DFT results

We ran WC on LaSc3S4 (space group Pm-3m, no. 221) (-1.5% biaxial strain in the (001) plane) and found that its calculated Eg is 0.00 eV. We ran evGW0@r²SCAN on AgInTe2 (space group I-42m) and found that its calculated Eg is 1.94 eV. When AgInTe2 (I-42d) is measured, the band gap is 0.96 eV. When InBr2Cl (space group C2, no. 5) is calculated with optB88-vdW, the calculated Eg is 2.25 eV. We ran HSE06 on CaFe2Si2N (space group I4/mmm, no. 139) and found that its calculated Eg is 0.00 eV. When antiperovskite Co3MgC (space group Pm-3m) is calculated with WC, the calculated Eg is 0.00 eV. We ran optB88-vdW on ordered Sr0.5Ca0.5S0.5Se0.5 (space group R3m, no. 160) and found that its calculated Eg is 2.18 eV. When SnSSe (space group I212121, no. 24) (on the lattice of GeSSe) is calculated with M06-2X, the calculated Eg is 4.91 eV. In the lab, SnSSe (alloy, P-3m1) shows a band gap of 1.59 eV (nanostructure, diffuse reflectance). When Fe2CoPd3 (space group P2/m, no. 10) is calculated with HSE06, the calculated Eg is 0.00 eV.